Calculated properties

compound & space group & case & lab value & theory & remark & result \\
\hline
CrAsS$_{2}$ & C2/m & fixed CrSbS$_{2}$ cell & - & PBEsol & doubtful: it relaxed to a cell whose proportions differ from the given one's by over 8% & DOS within ~0.4 eV of E$_{F}$ 0.533 states/eV per atom; maximum local spin moment 2.638 μ_B \\
AuSnBi & I4mm & on the lattice of AgSnBi & - & r²SCAN+rVV10 & - & average nearest-neighbor distance ⟨d$_{NN}$⟩ 3.005 Å \\
Ba$_{2}$GeTe$_{3}$ & P$\bar{3}$m1 & - & - & r²SCAN0 & - & calculated band gap E$_{g}$ 2.54 eV \\
HgMg$_{2}$S$_{2}$Se & R3m & - & - & r2SCAN & - & enthalpy of formation -1.14 eV/atom \\
Ta$_{2}$MoRu$_{8}$Ni & P3m1 & fixed Ta$_{2}$MoCo$_{8}$Ni cell & - & SOGGA & - & calculated band gap E$_{g}$ 0.00 eV \\
Ni$_{3}$HgAlGa & Pmmm & under biaxial strain of +0.5% in the (001) plane & - & PBEsol & - & mean atomic volume 12.9 Å³ per atom \\
defect pyrochlore PbSnO$_{3}$ & - & at p = 6 GPa & - & mBEEF & - & DOS within ~0.4 eV of E$_{F}$ 0.554 states/eV per atom \\
Ga2Ti2O7 & C2/m & - & - & mBJ & - & calculated band gap E$_{g}$ 4.10 eV \\
SrCuTeO$_{6}$ & P312 & - & - & rSCAN & - & calculated band gap E$_{g}$ 0.00 eV \\
RhCu & P3m1 & at 2 GPa & - & PBEsol & - & DOS within ~0.2 eV of E$_{F}$ 1.061 states/eV per atom; mean Fermi velocity ⟨v$_{F}$⟩ 3.347 10⁵ m/s \\
Cr$_{4}$TiSe$_{8}$ & P$\bar{3}$m1 & - & - & PBEsol & - & a 7.061 Å; c-axis lattice parameter 5.681 Å; crystallographic density D$_{x}$ 6.009 g/cm3; average nearest-neighbor distance ⟨d$_{NN}$⟩ 2.487 Å \\
Cu & - & -1.5% axial strain in the [001] direction & unstrained Cu (Fm-3m): volume 11.49 Å³/atom (180 K, diffraction) & GFN1-xTB (tight binding) & - & mean atomic volume 13.9 Å³ per atom \\
V$_{2}$CrP$_{6}$ & P6/mmm & - & - & PBEsol & - & mean atomic volume 12.4 Å³ per atom \\
CoNiPd$_{2}$ & P$\bar{6}$m2 & - & - & EAM (force field) & - & mean atomic volume 13.2 Å³ per atom \\
Fe$_{2}$Co$_{3}$Pt & P$\bar{3}$m1 & +2.4% axial strain in the [0001] direction & - & PBEsol & - & average lateral strain -0.501 % \\
Y2Ni4AlSi3 & P-4m2 & -0.8% biaxial strain in the (001) plane & - & r2SCAN & doubtful & DOS within ~0.2 eV of E$_{F}$ 0.516 states/eV per atom \\
Zn$_{3}$As$_{2}$ & R$\bar{3}$c & - & - & r2SCAN & - & DOS within ~0.2 eV of E$_{F}$ 0.034 states/eV per atom \\
HfRu$_{2}$Cu & P4/mmm & at p = 8 GPa & - & PBEsol & - & mean atomic volume 13.9 Å³ per atom \\
C$_{28}$H$_{16}$N$_{2}$ & C2/c & at p = 1.5 GPa & - & rVV10 & doubtful & relative volume variation -7.904 % \\
Ba$_{3}$As$_{2}$S$_{8}$ & P$\bar{3}$m1 & ε$_{biax}$ = +1.5% in the (0001) plane, all other strains zero & - & r2SCAN & - & CBM effective mass 0.43 m_0 \\
C$_{3}$Se$_{2}$ & Cmce & fixed C$_{3}$S$_{2}$ cell & - & r2SCAN & - & harmonic mean of the directional hole effective masses 0.524 m_0 \\
Mn4NiAl5 & P4/mmm & +2% biaxial strain in the (100) plane, other dimensions held & unstrained Ni0.2Mn0.8Al (alloy, Pm-3m): saturation moment per atom 0.62 μB (4 K, vibrating sample magnetometry) & PBEsol & - & net spin moment 0.91 μ_B/atom \\
RuIn3 & P42/mnm & +3% biaxial strain in the (110) plane & - & HSE06 & - & strain component in the direction normal to (110) -1.803 % \\
NiIr2Se4 & C2/m & -0.8% uniaxial strain along [001] & - & r²SCAN+rVV10 & - & calculated band gap E$_{g}$ 0.00 eV \\